{"formula": "ordered ZnTe0.75S0.25", "sg": "No. 9", "case": "P1 ordered phase, 42% dissimilar pairs", "xc": "LAK", "remark": "doubtful: it includes the strain energy of another functional's geometry", "total energy with respect to the Cm-ordered phase [meV/atom]": -3.860}
{"formula": "MnInF4", "sg": "No. 215", "xc": "GGA-PBE", "remark": "not the ground state", "atomic volume [Å3/atom]": 18.9}
{"formula": "B3 magnesium monoxide", "xc": "GGA-PBEsol", "remark": "without LO-TO splitting", "highest phonon wavenumber at q = 0 (without LO–TO splitting) [cm^-1]": 495, "lab value": "MgO (rocksalt, Fm-3m): highest zone-centre phonon = 396 cm⁻¹ (single crystal, 300 K, infrared spectroscopic ellipsometry)"}
{"formula": "ordered MgZr0.5Ti0.5O3", "sg": "No. 123", "xc": "rigid-ion Morse (force field)", "bulk elastic modulus [GPa]": 176}
{"formula": "ordered Cs2Zn0.5Hg0.5Cl4", "sg": "No. 6", "xc": "GGA-PBEsol", "atomic volume [Å3/atom]": 34.2}
{"formula": "NiHfGe2", "sg": "No. 31", "case": "+2.4% [001] uniaxial strain, lateral dimensions fixed", "xc": "GGA-PBE", "near-Fermi-level density of states (DOS, window half-width ≈ 0.2 eV) [states/eV per atom]": 0.408}
{"formula": "β-trisilicon tetranitride", "case": "biaxially strained by +1% in the (0001) plane, cell otherwise fixed", "xc": "GGA-PBEsol", "harmonic mean of the directional hole effective masses [mₑ]": 1.051, "energy relative to the unstrained structure [meV/atom]": 3.703, "mean biaxial stress (tension positive) [GPa]": 5.788}
{"formula": "In7PAs3Sb3", "sg": "No. 44", "xc": "GGA-PBE", "computed Eg [eV]": 0.00}
{"formula": "FeTa2O6", "sg": "P42/mnm", "case": "no spin", "xc": "r²SCAN", "remark": "doubtful", "computed Eg [eV]": 0.94}
{"formula": "Hf4CN2", "sg": "No. 119", "case": "-2.4% equibiaxial strain in (100)", "xc": "PET-MAD-S 1.6 (machine-learned potential)", "energy relative to the unstrained structure [meV/atom]": 24.76, "mean biaxial stress (tension positive) [GPa]": -13.02}
{"formula": "Si3C5", "sg": "No. 215", "case": "-1.5% equibiaxial strain in (001)", "xc": "PBE+D3", "computed lowest direct band-gap energy E_dir [eV]": 1.309}
{"formula": "TaTiO4", "sg": "No. 113", "case": "-1.5% equibiaxial strain in (001)", "xc": "LDA", "magnetization M [μ_B/atom]": 0.16}
{"formula": "HgIn", "sg": "R-3m", "case": "+2.4% biaxial strain in the (0001) plane, other dimensions held", "xc": "GGA-PBEsol", "near-Fermi-level density of states (DOS, window half-width ≈ 0.2 eV) [states/eV per atom]": 0.427, "mean Fermi speed [10⁵ m/s]": 12.41, "mean biaxial stress (tension positive) [GPa]": 1.764}
{"formula": "PbCs2O3", "sg": "No. 63", "case": "+1% equibiaxial strain in (001)", "xc": "MACE-MPA-0+D3(BJ) (machine-learned potential)", "atomic volume [Å3/atom]": 23.0}
{"formula": "cadmium dichloride", "sg": "No. 166", "case": "+1% uniaxial deformation along [11-20]", "xc": "LDA", "computed lowest direct band-gap energy E_dir [eV]": 3.555, "lab value": "unstrained CdCl2 (R-3m): band gap = 6.4 eV (single crystal, near-normal-incidence reflectance)"}
{"formula": "NbTiZrN3", "sg": "No. 156", "case": "strained +5.4% in shear between [11-20] and [0001]", "xc": "r²SCAN", "near-Fermi-level density of states (DOS, window half-width ≈ 0.2 eV) [states/eV per atom]": 0.386}
{"formula": "MoWTaN3", "sg": "No. 38", "xc": "revTPSS", "near-Fermi-level density of states (DOS, window half-width ≈ 0.2 eV) [states/eV per atom]": 0.461}
{"formula": "ordered W0.75Mo0.25S2", "sg": "No. 44", "xc": "rev-vdW-DF2", "computed Eg [eV]": 0.92, "lab value": "W0.75Mo0.25S2 (alloy, P63/mmc): optical gap = 1.9 eV (1 layer, reflectance contrast at room temperature)"}
{"formula": "NiCo4Si10", "sg": "No. 166", "case": "-1.5% equibiaxial strain in (10-10)", "xc": "GGA-PBE", "computed Eg [eV]": 0.00}
{"formula": "lithium indium disulfide", "sg": "No. 156", "xc": "mBJ", "remark": "doubtful", "harmonic mean of the directional hole effective masses [mₑ]": 1.331}
{"formula": "trimanganese tellurate", "sg": "No. 148", "case": "-2% equibiaxial strain in (0001)", "xc": "MACE-MPA-0 (machine-learned potential)", "remark": "not the ground state", "atomic volume [Å3/atom]": 12.5, "lab value": "unstrained Mn3TeO6 (R-3): volume = 12.11 Å³/atom (293 K, diffraction)"}
{"formula": "BaSrZr2O6", "sg": "Pmm2", "case": "-0.75% biaxial strain in the (001) plane", "xc": "GGA-PBEsol", "remark": "doubtful", "harmonic mean of the directional hole effective masses [mₑ]": 1.276}
{"formula": "w-aluminium nitride", "case": "+0.8% equibiaxial strain in (11-20)", "xc": "PET-OMat-S (machine-learned potential)", "lowest Γ-point phonon frequency excluding acoustic modes (imaginary reported as negative) [cm^-1]": 232.2}
{"formula": "SiAl7", "sg": "No. 123", "xc": "GGA-PBEsol", "lowest Γ-point phonon frequency excluding acoustic modes (imaginary reported as negative) [cm^-1]": 135.1}
{"formula": "Ti4Ir5Ni", "sg": "P4/mmm", "xc": "LDA", "remark": "doubtful", "magnetization M [μ_B/atom]": 0.00}
{"formula": "HfWCo", "sg": "Fmmm", "case": "+1.5% biaxial strain in the (100) plane", "xc": "GGA-PBE", "computed Eg [eV]": 0.00}
{"formula": "B2 YZn", "sg": "Pm-3m", "case": "+1% biaxial strain in the (111) plane", "xc": "GGA-PBEsol", "atomic volume [Å3/atom]": 22.1, "lab value": "unstrained YZn (Pm-3m): volume = 22.90 Å³/atom (diffraction)"}
{"formula": "ordered In0.5Ga0.5S0.25Se0.75", "sg": "No. 156", "case": "+1% equibiaxial strain in (0001)", "xc": "PBE+D3(BJ)", "remark": "without LO-TO splitting", "highest phonon wavenumber at q = 0 (without LO–TO splitting) [cm^-1]": 282}
{"formula": "PtW3S2Se6", "sg": "No. 156", "case": "strained +6.75% in shear between [1-100] and [0001]", "xc": "GFN1-xTB (tight binding)", "near-Fermi-level density of states (DOS, window half-width ≈ 0.4 eV) [states/eV per atom]": 0.213}
{"formula": "SnHfCd2O6", "sg": "No. 83", "case": "at the lattice parameters of Pb2HfSnO6", "xc": "mBJ", "computed lowest direct band-gap energy E_dir [eV]": 2.862}
{"formula": "silver indium disulfide", "sg": "No. 166", "case": "at the lattice parameters of AgBiS2", "xc": "MACE-MPA-0 (machine-learned potential)", "remark": "without LO-TO splitting", "highest phonon wavenumber at q = 0 (without LO–TO splitting) [cm^-1]": 217}
{"formula": "TiHfCN", "sg": "P4/mmm", "case": "+0.5% biaxial strain in the (001) plane", "xc": "LDA", "computed Eg [eV]": 0.00}